In4N3P (space group P-43m, no. 215) by PET-MAD-S 1.6 (machine-learned potential) -> volume 17.8 A^3/atom
Cd7HgS8 (space group Cm), +1% biaxial strain in the (010) plane by CHGNet 0.3.0+D3(BJ) (machine-learned potential) -> volume 25.5 A^3/atom
CGeSi8 (space group Imm2, no. 44) by MACE-MPA-0 (machine-learned potential) -> volume 18.4 A^3/atom
S4VW (space group P-6m2, no. 187), (0001)-plane biaxial strain: +1% by PBE+D3(BJ) -> volume 17.3 A^3/atom
ordered ZnSi0.25Ge0.75N2 (space group P1, no. 1), uniaxial strain ε = -2.4% along [010] by r2SCAN -> volume 11.5 A^3/atom
Bi2Ge2SeTe4 (space group Cm, no. 8) by PBEsol -> volume 30.6 A^3/atom
ordered Hg0.5Zn0.5Te (space group P63mc, no. 186) by PBE -> volume 33.1 A^3/atom
CoGeNiSi (space group P4mm, no. 99), (100)-plane biaxial strain: -3% by LDA -> volume 11.4 A^3/atom
ordered Cd0.2Zn0.8S (space group R3m, no. 160) by PET-MAD-S 1.6 (machine-learned potential) -> volume 20.7 A^3/atom
ordered BiSbS0.5Te2.5 (space group C2/m, no. 12) by MACE-MPA-0+D3(BJ) (machine-learned potential) -> volume 31.6 A^3/atom
NaTl-type LiZn (space group Fd-3m, no. 227) by PBEsol -> volume 13.9 A^3/atom; vs measured: volume = 15.14 Å³/atom (diffraction)
ordered GaTe0.5Se0.5 (space group R3m, no. 160) by PBE+D3(BJ) -> volume 27.2 A^3/atom
ordered Ta3Ga0.5Al0.5 (space group Pm-3, no. 200) by PET-OMat-S (machine-learned potential) -> volume 17.6 A^3/atom
Nb2W2Se5Te3 (space group P3m1) by rev-vdW-DF2 -> volume 23.2 A^3/atom
GeSeTh (space group I4/mmm, no. 139), uniaxial strain ε = +2.4% along [100] by PBEsol -> volume 23.6 A^3/atom
O6PbSrZr2 (space group I-42m, no. 121) by PBE -> volume 14.2 A^3/atom
W3Ag (space group Cmmm) by MACE-MPA-0 (machine-learned potential) -> volume 16.3 A^3/atom
Au3Pd (space group Pmmn, no. 59) by PBEsol -> volume 16.3 A^3/atom
Ge2Ni3PtSi2 (space group Pm, no. 6), pressurized to 3 GPa by PBE -> volume 13.5 A^3/atom
GeO2 (space group Fddd, no. 70) by PBE -> volume 17.2 A^3/atom; vs measured: GeO2 (P42/mnm): volume = 9.20 Å³/atom (diffraction)
cotunnite-type H2Sr by PBE -> volume 14.9 A^3/atom; vs measured: volume = 14.93 Å³/atom (293 K, diffraction)
NiCuSn8 (space group C222) by vdW-DF-cx -> volume 23.5 A^3/atom
Sn2Ge3Te5 (space group Cm), +0.8% biaxial strain in the (001) plane by PBE -> volume 30.3 A^3/atom
CMnNi2W3 (space group Fd-3m, no. 227) by PBE -> volume 12.3 A^3/atom
SeSnTe (space group P63mc, no. 186), pressurized to 1.5 GPa by LDA -> volume 26.0 A^3/atom
CGe2Sn3 (space group P3m1, no. 156) by optB88-vdW -> volume 24.6 A^3/atom
AuGa2InSb4 (space group Pmm2, no. 25) by PBEsol -> volume 29.9 A^3/atom
Cd2In (space group I4/mmm, no. 139) by PBEsol -> volume 23.0 A^3/atom
ordered YSc0.5In0.5N2 (space group Cm, no. 8), (001)-plane biaxial strain: +2% by PBEsol -> volume 13.4 A^3/atom
N5Sc3Y2 (space group C2/m, no. 12), uniaxial strain ε = +3% along [100] by PET-OMAD-S (machine-learned potential) -> volume 12.7 A^3/atom
CdClSbSi (space group P3m1, no. 156) by rev-vdW-DF2 -> volume 28.6 A^3/atom
ordered Ge0.75Sn0.25 (space group P-3m1, no. 164) by PET-OMat-S (machine-learned potential) -> volume 27.0 A^3/atom